Computed values

We ran r2SCAN+U on NiSrTeO6 (space group P6322, No. 182) and found that its energy of formation is -1.66 eV per atom. When Li2Pt(OH)6 (space group R3) is calculated with r2SCAN+rVV10, the net moment is 0.00 μB per atom. When Tl3VS4 (thallium vanadium sulfide) (space group P-43m, No. 215) (NM calculation) is calculated with DFT (r2SCAN), the volume is 52.9 Å³ per atom. In experiments on Tl3VS4 (I-43m), the volume is 26.41 Å³/atom (diffraction). We ran r2SCAN+U on Co2Ni2ZnO5 (space group R-3m, No. 166) and found that its energy of formation is -1.30 eV per atom.